{"formula": "C₂H₈MnN₂O₄Te₂", "sg": "P2₁/c, no. 14", "case": "at p = 8 GPa", "xc": "r2SCAN+rVV10", "unit cell dimension a [angstrom]": 7.116, "cell length b [angstrom]": 9.550, "c-axis length [angstrom]": 6.056, "mass density [g cm⁻³]": 3.585, "⟨dNN⟩ [angstrom]": 1.181, "average Mn-site bond length (6 nearest neighbors) [angstrom]": 2.149}
{"formula": "BaCdPt", "sg": "P4/nmm", "xc": "SOGGA", "remark": "doubtful", "DOS near EF (about ±0.2 eV) [states/eV per atom]": 0.309}
{"formula": "Ti₅W₄Ir", "sg": "P4/mmm, no. 123", "xc": "r2SCAN-L", "formation enthalpy [eV/atom]": -0.15}
{"formula": "Mg2Pt4B", "sg": "Cmmm", "case": "at 3 GPa", "xc": "DFT-LDA", "DOS near EF (about ±0.2 eV) [states/eV per atom]": 0.300}
{"formula": "B₇P₂AsSb₄", "sg": "R3m, no. 160", "xc": "r2SCAN meta-GGA", "hole eff. mass (directional harmonic avg.) [m₀]": 0.249}
{"formula": "Mn3Co4Ge", "sg": "P4/mmm", "xc": "r2SCAN meta-GGA", "net spin moment [μB/atom]": 1.68}
{"formula": "Ti3AlTe6", "sg": "R-3", "xc": "DFT (PBEsol)", "DOS near EF (about ±0.2 eV) [states/eV per atom]": 0.764}
{"formula": "SnS₂", "sg": "P2₁/c, no. 14", "xc": "r2SCAN+rVV10", "remark": "without LO-TO splitting", "highest optical phonon frequency at Γ [1/cm]": 391, "expt.": "SnS2 (P-3m1): highest zone-centre phonon = 339 cm⁻¹ (single crystal, room-temperature far-infrared reflectivity)"}
{"formula": "GaBi4Se7", "sg": "P-3m1", "xc": "GFN1-xTB (tight binding)", "GH [GPa]": 15.01, "Hill-averaged Young's modulus [GPa]": 40.79, "C11 [GPa]": 79.51, "C12 [GPa]": 35.18, "C13 [GPa]": 38.72, "C33 [GPa]": 55.32}
{"formula": "Hf2Nb3MoN6", "sg": "Amm2", "xc": "vdW-DF", "DOS near EF (about ±0.4 eV) [states/eV per atom]": 0.354}
{"formula": "CoPt₃", "sg": "Cmmm, no. 65", "xc": "DFT (PBEsol)", "net spin moment [μB/atom]": 0.71, "expt.": "Co0.25Pt0.75 (Pm-3m): saturation moment per atom = 0.61 μB"}
{"formula": "C15 EuRh₂", "case": "under biaxial strain of -1.2% in the (001) plane", "xc": "MACE-MPA-0 (machine-learned potential)", "ΔE vs. the undeformed cell [meV/atom]": 2.716, "average in-plane stress (tensile positive) [GPa]": -1.978}
{"formula": "Ta2Ni2Al", "sg": "P4/mbm", "xc": "DFT (PBEsol)", "DOS near EF (about ±0.2 eV) [states/eV per atom]": 0.598}
{"formula": "ordered Ti₀.₈Zr₀.₂Te₂", "sg": "P3̄m1, no. 164", "xc": "r2SCAN+rVV10", "remark": "doubtful: it includes the strain energy of another functional's geometry", "formation enthalpy [eV/atom]": -0.87}
{"formula": "Na₄CdAs₂", "sg": "R3̄m, no. 166", "case": "under biaxial strain of -1.2% in the (0001) plane", "xc": "HSE06 hybrid DFT", "unit cell dimension a [angstrom]": 5.074, "c-axis length [angstrom]": 26.49, "mass density [g cm⁻³]": 2.987, "⟨dNN⟩ [angstrom]": 2.772, "min. As–1NN distance [angstrom]": 2.492, "longest As–X distance (X = first-shell neighbor) [angstrom]": 2.492}
{"formula": "CeNi", "sg": "Cmcm, no. 63", "case": "under uniaxial strain of +1% in the [010] direction", "xc": "r2SCAN+rVV10", "DOS near EF (about ±0.2 eV) [states/eV per atom]": 2.070, "mean Fermi velocity ⟨vF⟩ [10⁵ m/s]": 1.607}
{"formula": "TaW4V4", "sg": "I4/mmm", "xc": "r2SCAN+rVV10", "formation enthalpy [eV/atom]": -0.05}
{"formula": "YMnSb₂", "sg": "P4/nmm, no. 129", "xc": "PET-OMat-S (machine-learned potential)", "bulk modulus B0 [GPa]": 48}
{"formula": "C₁₈H₁₀S₄", "sg": "P1̄, no. 2", "case": "at p = 6 GPa", "xc": "r2SCAN+rVV10", "me* [m₀]": 0.59}
{"formula": "Co₅AuAgIn₅", "sg": "Cm, no. 8", "xc": "SevenNet-l3i5 (machine-learned potential)", "formation enthalpy [eV/atom]": 0.11}
{"formula": "Ba₃MoO₆", "sg": "C2/m, no. 12", "case": "+2.25% [100]/[010] shear strain", "xc": "DFT-LDA", "calculated E_gap [eV]": 1.90}
{"formula": "Cs₂TeCl₂Br₄", "sg": "I4/mmm, no. 139", "xc": "r2SCAN meta-GGA", "hole eff. mass (directional harmonic avg.) [m₀]": 1.447}
{"formula": "Ti₂Ni₄InGa", "sg": "P4/mmm, no. 123", "xc": "MS1", "DOS near EF (about ±0.2 eV) [states/eV per atom]": 0.952}
{"formula": "Sn₃Zn₂SeTe₄", "sg": "R3m, no. 160", "xc": "DFT-LDA", "remark": "doubtful: it includes the strain energy of another functional's geometry", "formation enthalpy [eV/atom]": -0.24}